DFT results

## SrIrPd intermetallic (space group Imma, orthorhombic), on the lattice of SrIrNi
DFT-r2SCAN results
mean nearest-neighbour (NN) spacing: 2.795 Å
avg. NN distance at the Pd site (6 neighbors): 2.674 Å

## Lu6PdIn2 intermetallic (space group P-62m, hexagonal)
WC results
remark: doubtful: it includes the strain energy of another functional's geometry
formation energy per atom: -0.42 eV/atom

## ordered Ga0.5Al0.5P0.5As0.5 (space group P3m1, trigonal), -1.5% biaxial strain in the (0001) plane
DFT-PBEsol results
remark: without LO-TO splitting
highest phonon wavenumber at q = 0 (without LO–TO splitting): 434 cm⁻¹

## GeSb2Se4 (space group I-4m2)
MACE-MPA-0 (machine-learned potential) results
formation energy per atom: -0.16 eV/atom

## AuZn3 intermetallic (space group Pmm2, orthorhombic)
DFT-r2SCAN results
volume per atom: 15.0 Å3/atom
lab value: AuZn3 (Pm-3n): volume 15.43 Å³/atom (diffraction)

## ScMn2 intermetallic (space group Fd-3m, cubic), on the lattice of HoMn2
PBEsol+SOC results
density of states within about 0.2 eV of the Fermi energy: 1.355 states/eV per atom
largest orbital moment magnitude on any atom: 0.008 μB

## Mn3Ni5 intermetallic (space group Cmmm, orthorhombic)
MEAM (force field) results
remark: doubtful: it relaxed to a cell whose proportions differ from the given one's by over 8%
G_VRH: 63.54 GPa
polycrystalline Young's modulus (Hill): 169.2 GPa
Voigt-Reuss-Hill Poisson ratio ν_VRH: 0.331
longitudinal wave velocity of the polycrystalline aggregate: 5.516 km/s
isotropic aggregate VS: 2.771 km/s
Debye temperature from elastic constants: 410.0 K

## Ru6CuRhAl16 (space group C2/m)
DFT-r2SCAN results
volume per atom: 13.8 Å3/atom

## HfMoSn2Se8 (space group C2/m), -1.5% biaxial strain in the (010) plane
DFT-HSE06 results
net magnetization: 0.16 μB per atom

## hafnium nickel sulfide (HfNi4S4) (space group I-42m, tetragonal)
r2SCAN+rVV10 results
formation energy per atom: -0.60 eV/atom

## Ni2PtAl3 (space group Cmmm)
HISS results
volume per atom: 12.6 Å3/atom

## Zr4Ag intermetallic (space group C2/m, monoclinic)
PET-OMAD-S (machine-learned potential) results
G_VRH: 26.18 GPa
polycrystalline Young's modulus (Hill): 71.83 GPa
Voigt-Reuss-Hill Poisson ratio ν_VRH: 0.372
longitudinal wave velocity of the polycrystalline aggregate: 4.156 km/s
isotropic aggregate VS: 1.877 km/s
Debye temperature from elastic constants: 227.9 K

## manganese aluminum silicide (Mn2Al2Si) (space group P-3m1, trigonal)
DFT-HSE06 results
calculated VBM–CBM gap: 0.00 eV

## Ge1 O4 Pb2 (space group I4/mmm, tetragonal), at 16 GPa
DFT-HSE06 results
volume per atom: 12.3 Å3/atom

## C20H17ClN2O4 (space group P1, triclinic), at 1.5 GPa
HSE06+D3(BJ) results
CBM effective mass: 5.35 m0

## Al1 O3 Sb1 (space group R3m, rhombohedral)
vdW-DF3-opt2 results
remark: doubtful
hole effective mass mh* harmonically averaged over directions: 1.323 m0

## Ta2CN (space group I41/amd)
DFT-r2SCAN results
ρ_calc: 14.69 g cm⁻³
mean nearest-neighbour (NN) spacing: 2.168 Å
length of lattice vector a: 4.430 Å
length of lattice vector c: 8.939 Å
d_min(Ta–any atom): 2.151 Å

## IrCo2AgAl4 (space group R-3m), on the lattice of IrCo2NiAl4
DFT-HSE06 results
calculated VBM–CBM gap: 0.00 eV

## VCo3 (space group P63/mmc), -3% biaxial strain in the (10-10) plane
DFT-HSE06 results
volume per atom: 9.9 Å3/atom
lab value: unstrained VCo3 (P6/mmm): volume 11.21 Å³/atom (diffraction)

## As2 Sc4 Se3 (space group C2/m, monoclinic), +3% uniaxial strain along [010]
MACE-MPA-0+D3(BJ) (machine-learned potential) results
volume per atom: 22.0 Å3/atom

## ordered AuBSTe0.5Se0.5 (space group C2, monoclinic)
DFT-r2SCAN results
volume per atom: 19.0 Å3/atom

## titanium selenide (Ti5Se4) (space group I4/m, tetragonal), at 7.5 GPa
HSE12 results
density of states within about 0.2 eV of the Fermi energy: 0.448 states/eV per atom

## monoclinic benzene (C6H6), at 1 GPa
r2SCAN+rVV10 results
remark: doubtful
hole effective mass mh* harmonically averaged over directions: 2.307 m0

## SiO2 (space group P6322), -2.4% uniaxial strain along [11-20]
DFT-PBEsol results
volume per atom: 15.5 Å3/atom
lab value: unstrained SiO2 (P3221): volume 12.58 Å³/atom (298 K, diffraction)